CsSnF3 (space group R3c, no. 161)
functional: r2SCAN+rVV10
volume: 22.1 Å³ per atom
measured: CsSnF3 (P21/c): volume = 22.72 Å³/atom (296 K, diffraction)